We ran rSCAN on Sn6SSe2Te3 (C2/m) and found that its computed band gap is 0.00 eV.
When monoclinic Ti4N4SO (Cm) (+4.5% shear strain between [100] and [010]) is calculated with HSEsol, the computed band gap is 2.67 eV.
When rhombohedral CaZrO3 (R-3) is calculated with HSE06@PBE, the computed band gap is 6.76 eV.
We ran PBE0@PBE on wurtzite MgS (P6_3mc) (-0.8% biaxial strain in the (0001) plane) and found that its computed band gap is 5.29 eV.
We ran PBE on triclinic BaCdAs2O7 (P-1) (-1.5% biaxial strain in the (001) plane) and found that its computed band gap is 2.69 eV.
We ran GW (G0W0 from PBEsol) on KScHf2O6 (Amm2) and found that its computed band gap is 5.66 eV.
We ran WC on NiAs-type PtSn and found that its computed band gap is 0.00 eV. Measurements on it find a band gap of 0 eV (B8_1, a metal, no gap).
When monoclinic Pb7Bi4Se13 (C2/m) (+0.5% uniaxial strain along [100]) is calculated with LDA, the computed band gap is 0.35 eV. Measurements on unstrained Pb7Bi4Se13 (monoclinic, C2/m) find a band gap of 0.29 eV.
When tetragonal KCuMoN2 (P-4m2) is calculated with LAK, the computed band gap is 0.00 eV.
When trigonal Cu2GaInO4 (P-3m1) is calculated with HSE06, the computed band gap is 1.84 eV.
We ran B3LYP on La3ScO6 (R3) (+1.6% biaxial strain in the (0001) plane) and found that its computed band gap is 5.45 eV.
We ran vdW-DF-C09 on tetragonal HfGeO4 (P-4m2) (at 3 GPa) and found that its computed band gap is 0.91 eV.
When alpha-AlAsO4 (+3% biaxial strain in the (0001) plane) is calculated with PBE0@PBE, the computed band gap is 6.69 eV.
We ran GW (G0W0 from PBEsol) on cubic LaAlO3 (Pm-3m) and found that its computed band gap is 4.79 eV. Experimentally, LaAlO3 (perovskite, R-3c) has a band gap of 5.6 eV.
When tetragonal Sr2MgWO6 (at 10 GPa) is calculated with HSE06@PBE, the computed band gap is 4.86 eV. When Sr2MgWO6 (I4/m) at ambient pressure is measured, the optical gap is 3.6 eV (at room temperature, from the onset of optical absorption).
When monoclinic InAl2AsP2 (Cm) is calculated with HSEsol, the computed band gap is 2.10 eV.
When orthorhombic AuAlSe2 (Pmn2_1) (+2.4% uniaxial strain along [100], other dimensions held) is calculated with PBE0@PBE, the computed band gap is 1.75 eV.
When InGaAlP3 (P3m1) (+2% biaxial strain in the (0001) plane) is calculated with GW (G0W0 from LDA), the computed band gap is 1.66 eV.
When InGaAlSb3 (Cm) is calculated with PBE0@PBE, the computed band gap is 1.56 eV.
When orthorhombic ZrSi2O6 (C222) is calculated with HSE06, the computed band gap is 6.73 eV.
When monoclinic ordered In0.25Al0.75P (Pm) is calculated with PBE0@PBE, the computed band gap is 2.91 eV.
We ran HSE06@PBE on 8H-SiC (P6_3mc) (+3% biaxial strain in the (10-10) plane, other dimensions held) and found that its computed band gap is 2.42 eV. Measurements on unstrained SiC (8H, P63mc) find a band gap of 2.86 eV (indirect, exciton gap).
We ran LAK on Sn2GeSi (Pm) and found that its computed band gap is 0.00 eV.
We ran GW (G0W0 from PBE) on 3R-WS2 (R3m) and found that its computed band gap is 1.27 eV. In experiments on it, the optical gap is 2.07 eV (3R).